Calculated properties

[AM05] HfTiO4 (P-421m), (100) surface, 4.7 Å film: conduction band minimum below the vacuum level = 3.91 eV
[GGA-PBE] ordered Sc0.5Al0.5N (#156), oxygen substituting for nitrogen (ON) (site 3 of 6), 1 in 18: cell spin magnetic moment = 1 μ_B, largest atomic spin magnetic moment = 0.147 μ_B
[MACE-MPA-0 (machine-learned potential)] W2As3 (#12), neutral arsenic on the tungsten site (AsW) (6-fold site), 30-atom cell, As-rich: E_f = 1.89 eV
[PBE+D3(BJ)] Sn3SSe5 (#146), 2D form, 2 layers: average electron effective mass = 0.32 m_0
[GGA-PBE] La2CrAlO6 (R-3), neutral Al vacancy, 40-atom cell, from the pure elements: E_f = 6.54 eV
[HSE06@PBE] stishovite (SiO2) (P42/mnm), (100) surface, 10.6 Å film: calculated bandgap = 6.55 eV; vs measured: bulk SiO2 (P42/mnm): optical gap = 8.75 eV (single crystal, 290 K, optical absorption threshold)
[GGA-PBEsol] B20 iron monosilicide(0 0 1) slab, 8.8 Å film (remark: doubtful): surface energy per unit area = 2.70 J m-2
[GGA-PBEsol] Hg2CdSe3(11-20) slab (#156), 6.5 Å film: surface energy per unit area = 0.27 J m-2